DFT results

When Ba2PdO3 in Immm is calculated with r²SCAN, the lattice parameter a is 3.847 Å, the b-axis lattice constant is 4.101 Å, the c-axis lattice parameter is 13.31 Å, the theoretical density is 6.784 g/cm^3, the average nearest-neighbor distance is 2.257 Å and the average bond length from Ba to its 7 closest atoms is 2.768 Å. Experimentally, it has a = 3.836, b = 4.08, c = 13.335 Å (powder X-ray diffraction, on the paper's own axes). When cubic CdS in F4̄3m, No. 216 (uniaxially strained by +0.8% along [111]) is calculated with r²SCAN, the lattice parameter a is 5.884 Å, the theoretical density is 4.712 g/cm^3, the average nearest-neighbor distance is 2.547 Å, the smallest first-neighbour distance of sulfur is 2.547 Å, the maximum first-shell bond length around sulfur is 2.550 Å and the mean lateral strain ε_lat is -0.249 %. In experiments on unstrained CdS (cubic, F-43m), the density is 4.82 g/cm³. In experiments on unstrained CdS (zincblende, F-43m), a = 5.82 Å (synthetic).